Task: estimate the OFR2 result for TiWAu (P-3m1).
Answer: atomic volume 16.1 A^3/atom

Task: estimate the DFT-PBEsol result for Sr2Ag2Al (Immm).
Answer: atomic volume 26.2 A^3/atom

Q: What does hybrid DFT (HSE06) give for Ti2TaC3 (#164)?
A: The calculated E_g is 0.00 eV.

Q: What does DFT-PBEsol give for Hf2In (P63/mmc)?
A: The C33 is 226.7 GPa, the C44 is 49.27 GPa, the highest zone-center phonon frequency of the computed cell is 176.8 cm-1, the Poisson's ratio (Voigt–Reuss–Hill average) is 0.304, the longitudinal wave velocity of the polycrystalline aggregate is 3.863 km/s and the transverse wave speed c_T in a polycrystalline solid is 2.048 km/s.

Task: estimate the PET-OMat-S (machine-learned potential) result for Mg4Rh3Cu (R-3m).
Answer: lowest zone-center optical phonon frequency (negative if imaginary) 97.34 cm-1

Q: What does optB86b-vdW give for Au (gold) (+1.5% axial strain in the [111] direction)?
A: The calculated E_g is 0.00 eV.
Measurements on unstrained Au (Fm-3m) find a band gap of 0 eV (a metal, no gap).

Task: estimate the DFT-PBEsol result for GeMo3C3Sn (#38).
Answer: formation energy per atom 0.59 eV/atom

Q: What does PET-OMAD-S (machine-learned potential) give for CuSbS (#62)?
A: The compression modulus is 63 GPa.

Task: estimate the DFT (r2SCAN) result for Al4P3As (R3m) (-1% biaxial strain in the (0001) plane).
Answer: lowest zone-center optical phonon frequency (negative if imaginary) 74.01 cm-1, average κ_L at 300 K 58.94 W/m·K, lattice contribution to the thermal conductivity normal to the c axis at 300 K 70.38 W/m·K and average lattice thermal conductivity of the isotopically pure crystal at 300 K 58.94 W/m·K

Task: estimate the DFT (r2SCAN) result for Au3VSe4 (P-43m) (-0.75% biaxial strain in the (110) plane) (remark: without LO-TO splitting).
Answer: maximum zone-center phonon frequency (no LO-TO splitting) 285 cm-1

Task: estimate the hybrid DFT (HSE06) result for Sr2IrNiO6 (#87) (remark: doubtful).
Answer: calculated E_g 1.54 eV

Task: estimate the DFT-PBEsol result for Mg3Au4Sn (#229).
Answer: atomic volume 18.1 A^3/atom